{"formula": "V3ZrS5Te3", "sg": "P3m1", "xc": "BEEF-vdW", "volume [Å³/atom]": 23.2}
{"formula": "orthorhombic Al₄InN₅", "sg": "#44", "case": "-2% (001) biaxial strain", "xc": "HSE06", "theoretical band gap [eV]": 3.43, "measured": "Al0.8In0.2N (alloy, P63mc): band gap = 4.24 eV (film, along c, 300 K, spectroscopic ellipsometry)"}
{"formula": "cubic Sr₄LiB₃N₆", "sg": "#229", "case": "fixed LiCa₄B₃N₆ cell", "xc": "SOGGA11-X", "theoretical smallest direct gap [eV]": 6.479}
{"formula": "rhombohedral Sb₃Se₂", "sg": "#166", "xc": "PET-OMat-S (machine-learned potential)", "formation energy [eV/atom]": -0.13}
{"formula": "orthorhombic Cu₂ScYSi₂", "sg": "#44", "xc": "PBEsol", "formation energy [eV/atom]": -0.68}
{"formula": "ScAuZnIn", "sg": "F-43m", "xc": "r²SCAN", "remark": "doubtful: two programs disagree under PBEsol", "electron-phonon coupling constant λ": 0.414}
{"formula": "orthorhombic AlGa₂PSb₂", "sg": "#44", "xc": "PBEsol", "volume [Å³/atom]": 25.7}
{"formula": "trigonal Hg₂Cd₃MgS₆", "sg": "#156", "case": "under uniaxial strain of +1.6% in the [112̄0] direction", "xc": "r²SCAN", "remark": "without LO-TO splitting", "highest zone-center phonon [cm-1]": 363}
{"formula": "monoclinic PbZnLiNaSe₄", "sg": "#7", "xc": "PBEsol", "electron effective mass [m_e]": 0.21}
{"formula": "cubic MoKCs₂Br₆", "sg": "#225", "xc": "BEEF-vdW", "formation energy [eV/atom]": -1.53}
{"formula": "cubic IrScLiSb", "sg": "#216", "xc": "MACE-MPA-0 (machine-learned potential)", "volume [Å³/atom]": 16.7}
{"formula": "orthorhombic AsInO₃", "sg": "#33", "xc": "r²SCAN", "static dielectric constant": 12.3}